compound, space group, case, theory, remark, result, experimental value
AlN, R3m, -, MS2, -, computed bandgap 4.2 eV, "AlN (2H, P63mc): band gap = 6.2 eV (300 K)"
2H-WS2, P63/mmc, +1.12% shear strain between [11-20] and [0001], HSE06+D3, -, wavenumber of the lowest-lying optical phonon at the Brillouin zone centre (negative if imaginary) 20.98 cm-1, -
Co₃Ga₂Ge, Cmmm, -, HSE06, -, atomic volume 12 Å^3/atom, -
CoNi₃Ag₂, P2/m, -, r2SCAN, -, wavenumber of the lowest-lying optical phonon at the Brillouin zone centre (negative if imaginary) 81.60 cm-1, -
cubic BN, -, -2.4% [001] uniaxial strain, non-SCC DFTB (tight binding), -, atomic volume 6 Å^3/atom, unstrained BN (F-43m): volume = 5.91 Å³/atom (diffraction)
LiCa₄B₃N₆, Im3̄m, -, PBEsol, -, enthalpy of formation -1.2 eV/atom, -
ordered Rb₀.₅K₁.₅NaP, P3m1, in the unit cell of RbK₃Na₂As₂, MACE-MPA-0 (machine-learned potential), -, wavenumber of the lowest-lying optical phonon at the Brillouin zone centre (negative if imaginary) 57.74 cm-1, -
C2Cl4S2, P21/c, -, rVV10, -, enthalpy of formation -0.1 eV/atom, -
Hf₂CSn, R3̄m, -, MACE-MPA-0 (machine-learned potential), -, atomic volume 18 Å^3/atom, -
CsCuPo, P4/nmm, -, r2SCAN, -, atomic volume 35 Å^3/atom, -
A15 V₃Pt, Pm3̄n, +1.5% [110] uniaxial strain, r2SCAN, without LO-TO splitting, highest Γ-point phonon frequency 271 cm-1, -
ordered Cd₀.₅Zn₀.₅S₀.₆₂₅Se₀.₃₇₅, P3m1, -, PBEsol, doubtful, "⟨ε_∞⟩ 6.969; mean phonon thermal conductivity κ_ph at a temperature of 300 K 3.623 W m-1 K-1; in-plane (⊥ c) lattice thermal conductivity at 300 K 4.044 W m-1 K-1; lattice thermal conductivity parallel to c (300 K) 2.781 W m-1 K-1; κ_l,avg (300 K, no isotope scattering) 3.713 W m-1 K-1; static refractive index n(0) averaged over directions 2.640", -
MnCo2Sn, Fm-3m, +3% biaxial strain in the (001) plane, LDA, -, density of states N(E) averaged over approximately E_F ± 0.2 eV 0.411 states/eV per atom; mean Fermi speed 4.343 10⁵ m/s; spin polarization ratio near the Fermi energy 47.67 %; maximum atom-resolved spin moment 3.019 μ_B; elastic strain energy 16.27 meV per atom; mean biaxial stress (tension positive) 7.159 GPa, "unstrained MnCo2Sn (L2_1, Fm-3m): ordered moment = 3.6 μB (for Mn)"
AlGeO₃, P3̄1m, at 5 gigapascals, DD-r2SCANH, -, computed bandgap 6.9 eV, -
CaCu, R3̄m, -, PBEsol, -, ρ(300 K) 9 micro-ohm cm, -
Ti₂Ni₂Ga, Cmmm, -, SevenNet-l3i5 (machine-learned potential), doubtful: it relaxed to a cell whose proportions differ from the given one's by over 8%, bulk modulus B 146 GPa, -